When PbSn2ZnS4 in Cm (-3% (100) biaxial strain) is calculated with r²SCAN, the static permittivity is 22.

When ZrRhAs in F-43m is calculated with PBEsol, the static permittivity is 23.

When Zn6S2Te3Se in P1 is calculated with PBEsol (remark: doubtful), the static permittivity is 11.

When cesium lead tribromide in Cmcm is calculated with r²SCAN, the static permittivity is 19. Experiment gives CsPbBr3 (Pnma) a static permittivity of 20.5 (MHz dielectric measurement).

We ran r²SCAN on Ca4SeSF4 in C2/m and found that its static permittivity is 9.

When SrBeSbH in P3m1 is calculated with r²SCAN+D4, the static permittivity is 13.

We ran r²SCAN on monoclinic Ba2BiSbO6 (uniaxial strain ∥ [100]: +3%) and found that its static permittivity is 36.

We ran r²SCAN on Ba2SnPbO6 in R3 and found that its static permittivity is 14.

We ran PBEsol on CaP4 in P21/c (remark: doubtful) and found that its static permittivity is 13.

We ran r²SCAN on 15R-silicon carbide (P = 10 GPa) and found that its static permittivity is 10. Experiment gives SiC (15R, R3m) at ambient pressure a static permittivity of 9.7 (in the basal plane).

When CsRbLiInH6 in P3m1 (+1.6% (0001) biaxial strain) is calculated with r²SCAN, the static permittivity is 10.

When Ca4SSe3 in Cmmm (-1.2% biaxial strain in the (001) plane) is calculated with r²SCAN, the static permittivity is 11.

When Sr3Al2As3P in C2 is calculated with PBEsol (remark: doubtful), the static permittivity is 17.

When CaCdAl8O14 in C2 is calculated with PBEsol, the static permittivity is 19.

When Ta2O5 in Cmmm is calculated with r²SCAN+D3(BJ)-ATM, the static permittivity is 150. Experimentally, Ta2O5 (phase not stated) has a static permittivity of 25 (298 K, approximate).

We ran r²SCAN+D3(BJ)-ATM on Ruddlesden–Popper Sr3Ti2O7 in I4/mmm (+0.8% biaxial strain in the (001) plane) and found that its static permittivity is 376. Experimentally, unstrained Sr3Ti2O7 (Ruddlesden-Popper n=2, I4/mmm) has a static permittivity of 57.9 (ceramic, 300 K, dielectric measurement).